When the (100) surface of Pt-Au-Sn compound PtAuSn8 (C222, #21) (slab thickness = 6.4 Å) is calculated with r2SCAN meta-GGA (remark: doubtful: the cells may differ in a second way, such as a distortion that only some of them made, so their differences needn't come from the stated change), the density of states within about 0.2 eV of the Fermi energy is 0.325 states/eV per atom.

When an isolated sheet of tetradymite-type Sb2SeTe2 (1-layer) is calculated with DFT-LDA (remark: doubtful: it includes the strain energy of another functional's geometry), the E_f is -0.1 eV atom⁻¹.

We ran PET-OMAD-S (machine-learned potential) on the (100) surface of titanium palladium silicide (TiPdSi2) (Pmn21, #31) (slab thickness = 7.8 Å) and found that its surface energy per unit area is 1.4 J/m2.

When the (110) surface of ordered Rb0.5Na0.5F (P4/mmm, #123) (slab thickness = 10.6 Å) is calculated with r2SCAN meta-GGA, the IP is 5.8 eV.

We ran r2SCAN meta-GGA on a substitutional Cd impurity at the Ga site (site 2 of 2) in lutetium gallium oxide (Lu3GaO6) (R-3, #148) (sublattice concentration 1/4) and found that its total magnetic moment per cell is 1 μB and its highest spin moment of any atom is 0.101 μB.

In the lab, bulk SiO2 (P42/mnm) shows an optical gap of 8.75 eV (single crystal, 290 K, optical absorption threshold). We ran SCAN on the (110) surface of orthorhombic tridymite (silica) (C2221, #20) (slab thickness = 13.2 Å) and found that its theoretical lowest direct band-gap energy E_dir is 2.008 eV.

When Au (Fm-3m) is measured, the Poisson's ratio is 0.44 (fcc), the longitudinal speed of sound is 3240 m/s (293 K, hard drawn), the transverse speed of sound is 1.2 km/s (polycrystal, 295 K) and the Debye temperature is 162 K (calorimetric, limit T to 0 K). We ran EAM (force field) on gold (Fm-3m, #225) and found that its Poisson's ratio (Hill) is 0.422, its longitudinal wave velocity of the polycrystalline aggregate is 3.253 km s⁻¹, its transverse sound velocity v_t of the polycrystalline aggregate is 1.196 km s⁻¹ and its Debye temperature from elastic constants is 157.2 K.

When the (0001) surface of Zr-Al compound Zr3Al (P63/mmc, #194) (slab thickness = 5.0 Å) is calculated with optB86b-vdW, the density of states within about 0.2 eV of the Fermi energy is 1.995 states/eV per atom.

We ran MACE-MPA-0+D3(BJ) (machine-learned potential) on the (010) surface of In2O3 (Pbcn) (5.6 Å film) and found that its surface energy per unit area is 1.5 J/m2.

We ran PBE+D3(BJ) on a substitutional Br impurity at the S site (next to 2 Mo and 1 Sn) in tin molybdenum sulfide (SnMoS4) (Pmmn, #59) (sublattice concentration 1/16) and found that its density of states within about 0.4 eV of the Fermi energy is 0.315 states/eV per atom.

When chromium iron oxide (CrFeO3) (R-3, #148) is calculated with PBE+U, the highest spin moment of any atom is 4.197 μB.

We ran DFT-LDA on a neutral Te antisite on the Au site in Cd2SbAuTe5 (P3m1, #156) (36-atom supercell) and found that its density of states within about 0.4 eV of the Fermi energy is 0.416 states/eV per atom.

When the (001) surface of cubic CsO4Cl (F-43m, #216) (slab thickness = 4.0 Å) is calculated with revTPSS (remark: doubtful: it includes the strain energy of another functional's geometry), the surface energy per unit area is 0.0 J/m2.

When a neutral S vacancy (next to 3 Zr) in zirconium molybdenum sulfide (ZrMoS4) (P-6m2, #187) (pure-element reservoirs, 24-atom supercell) is calculated with PBE+D3(BJ), the defect formation energy is 2.6 eV.

We ran PBE+D3(BJ) on a sheet of 3R-MoSe2 (R3m) (2 layers) (remark: doubtful) and found that its IP is 5.0 eV.

When a neutral H interstitial defect in silver copper iodide (Ag3CuI4) (P-43m, #215) (32-atom supercell) is calculated with vdW-DF-C09 (remark: doubtful: the moment doesn't fit the electron count, so bands are partly filled on this k-mesh), the total magnetic moment per cell is 0.763 μB and the highest spin moment of any atom is 0.087 μB.

When the (111) surface of vacancy-ordered double perovskite rubidium hexachlorotitanate (slab thickness = 17.7 Å) is calculated with HSEsol, the E_vac − E_CBM is 4.2 eV.

We ran r2SCAN meta-GGA on the (010) surface of YCN (C2/m, #12) (slab thickness = 9.3 Å) and found that its surface energy per unit area is 1.3 J/m2.

When a thin (111)-oriented layer of nickel (ca. 10 Å thick, outermost nickel exchanged for gold) is calculated with GGA-PBE, the density of states within about 0.2 eV of the Fermi energy is 1.198 states/eV per atom, the spin polarisation near the Fermi level is -73.82 % and the highest spin moment of any atom is 0.740 μB.

We ran r2SCAN meta-GGA on a substitutional Ti impurity at the Ge site in ordered Ge0.5Si0.5O2 (Cmmm, #65) (sublattice concentration 1/4) and found that its a is 6.085 Å, its b-axis lattice constant is 6.156 Å, its c-axis length is 2.786 Å, its average bond length at the dopant site (6 nearest neighbors) is 1.925 Å and its volumetric strain based on volume per atom is 1.727 %.

We ran r2SCAN meta-GGA on the (110) surface of Na2HgO2 (I4/mmm) (9.8 Å film) (remark: doubtful: it includes the strain energy of another functional's geometry) and found that its surface energy per unit area is 0.3 J/m2.

When a neutral Ag vacancy in silver pertechnetate (I41/a, #88) (pure-element reservoirs, 24-atom supercell) is calculated with DFT-LDA, the defect formation energy is 1.5 eV.

We ran r2SCAN meta-GGA on a neutral Na antisite on the Al site in sodium aluminum silicide (NaAlSi) (P4/nmm, #129) (pure-element reservoirs, 24-atom supercell) and found that its defect formation energy is 1.6 eV.

When the (110) surface of zirconium tin sulfide (ZrSnS4) (Imma, #74) (slab thickness = 7.7 Å) is calculated with HSE06@PBE, the E_vac − E_CBM is 4.9 eV.